{"formula": "Ag3SiS4", "sg": "I-42m", "xc": "DFT (r2SCAN)", "remark": "metallic, and in good metals electrons carry most of the heat", "electron thermal conductivity ke at 300 K (WF law) [W/(m K)]": 3.4, "Pugh's ratio B/G": 4.80, "longitudinal speed of sound [km/s]": 4.21, "transverse sound velocity [km/s]": 1.70, "average elastic wave velocity vm [km/s]": 1.92, "θD [K]": 205, "κ_min [W/(m K)]": 0.54}
{"formula": "Mo", "sg": "Im-3m", "xc": "DFT (r2SCAN)", "remark": "metallic, and in good metals electrons carry most of the heat", "electron thermal conductivity ke at 300 K (WF law) [W/(m K)]": 130, "Pugh's ratio B/G": 2.16, "longitudinal speed of sound [km/s]": 6.60, "transverse sound velocity [km/s]": 3.53, "average elastic wave velocity vm [km/s]": 3.94, "θD [K]": 469, "κ_min [W/(m K)]": 1.2, "experimental value": "longitudinal speed of sound 6.451 km/s (298 K, quasi-isotropic), transverse speed of sound 3350 m/s (bcc), Debye temperature 423 K (compiled low-temperature limit)"}
{"formula": "NiCu", "sg": "P-6m2", "xc": "DFT (r2SCAN)", "remark": "metallic, and in good metals electrons carry most of the heat", "electron thermal conductivity ke at 300 K (WF law) [W/(m K)]": 170, "Pugh's ratio B/G": 2.62, "longitudinal speed of sound [km/s]": 5.58, "transverse sound velocity [km/s]": 2.81, "average elastic wave velocity vm [km/s]": 3.15, "θD [K]": 423, "κ_min [W/(m K)]": 1.3}
{"formula": "TiMnCo2", "sg": "P4/mmm", "xc": "DFT (r2SCAN)", "remark": "metallic, and in good metals electrons carry most of the heat", "Wiedemann–Franz estimate of the electron thermal conductivity in PBEsol at 300 K [W/(m K)]": 49, "Pugh's ratio B/G": 1.57, "longitudinal speed of sound [km/s]": 6.53, "transverse sound velocity [km/s]": 3.83, "average elastic wave velocity vm [km/s]": 4.25, "θD [K]": 545, "κ_min [W/(m K)]": 1.5}
{"formula": "MgHf2Sn", "sg": "P4/mmm", "xc": "DFT (r2SCAN)", "remark": "metallic, and in good metals electrons carry most of the heat", "electron thermal conductivity ke at 300 K (WF law) [W/(m K)]": 33, "Pugh's ratio B/G": 1.75, "longitudinal speed of sound [km/s]": 4.18, "transverse sound velocity [km/s]": 2.38, "average elastic wave velocity vm [km/s]": 2.65, "θD [K]": 285, "κ_min [W/(m K)]": 0.65}
{"formula": "Ta3MoCo2", "sg": "Fmm2", "xc": "DFT (r2SCAN)", "remark": "metallic, and in good metals electrons carry most of the heat", "electron thermal conductivity ke at 300 K (WF law) [W/(m K)]": 12, "Pugh's ratio B/G": 2.63, "longitudinal speed of sound [km/s]": 5.15, "transverse sound velocity [km/s]": 2.59, "average elastic wave velocity vm [km/s]": 2.90, "θD [K]": 351, "κ_min [W/(m K)]": 0.95}
{"formula": "YCu4Al8", "sg": "I4/mmm", "xc": "DFT (r2SCAN)", "remark": "metallic, and in good metals electrons carry most of the heat", "electron thermal conductivity ke at 300 K (WF law) [W/(m K)]": 54, "Pugh's ratio B/G": 1.57, "longitudinal speed of sound [km/s]": 6.64, "transverse sound velocity [km/s]": 3.90, "average elastic wave velocity vm [km/s]": 4.32, "θD [K]": 522, "κ_min [W/(m K)]": 1.3}
{"formula": "V2CAs", "sg": "P63/mmc", "xc": "DFT (r2SCAN)", "remark": "metallic, and in good metals electrons carry most of the heat", "electron thermal conductivity ke at 300 K (WF law) [W/(m K)]": 25, "Pugh's ratio B/G": 1.66, "longitudinal speed of sound [km/s]": 7.64, "transverse sound velocity [km/s]": 4.41, "average elastic wave velocity vm [km/s]": 4.90, "θD [K]": 641, "κ_min [W/(m K)]": 1.8, "experimental value": "Debye temperature 444 K (211 MAX phase, calorimetric)"}
{"formula": "CaMnCoGe2", "sg": "I-4m2", "xc": "DFT (r2SCAN)", "remark": "metallic, and in good metals electrons carry most of the heat", "Wiedemann–Franz estimate of the electron thermal conductivity in PBEsol at 300 K [W/(m K)]": 27, "Pugh's ratio B/G": 1.38, "longitudinal speed of sound [km/s]": 5.08, "transverse sound velocity [km/s]": 3.09, "average elastic wave velocity vm [km/s]": 3.41, "θD [K]": 392, "κ_min [W/(m K)]": 0.94}
{"formula": "Ti3C2N", "sg": "Immm", "xc": "DFT (r2SCAN)", "remark": "metallic, and in good metals electrons carry most of the heat", "electron thermal conductivity ke at 300 K (WF law) [W/(m K)]": 55, "Pugh's ratio B/G": 1.29, "longitudinal speed of sound [km/s]": 10.5, "transverse sound velocity [km/s]": 6.49, "average elastic wave velocity vm [km/s]": 7.16, "θD [K]": 993, "κ_min [W/(m K)]": 2.8}
{"formula": "V4GaGe", "sg": "P4/mmm", "xc": "DFT (r2SCAN)", "remark": "metallic, and in good metals electrons carry most of the heat", "electron thermal conductivity ke at 300 K (WF law) [W/(m K)]": 21, "Pugh's ratio B/G": 1.41, "longitudinal speed of sound [km/s]": 6.09, "transverse sound velocity [km/s]": 3.68, "average elastic wave velocity vm [km/s]": 4.06, "θD [K]": 504, "κ_min [W/(m K)]": 1.3}
{"formula": "Y4Ru3Pd", "sg": "P4/mmm", "xc": "DFT (r2SCAN)", "remark": "metallic, and in good metals electrons carry most of the heat", "electron thermal conductivity ke at 300 K (WF law) [W/(m K)]": 100, "Pugh's ratio B/G": 2.50, "longitudinal speed of sound [km/s]": 4.68, "transverse sound velocity [km/s]": 2.39, "average elastic wave velocity vm [km/s]": 2.68, "θD [K]": 294, "κ_min [W/(m K)]": 0.72}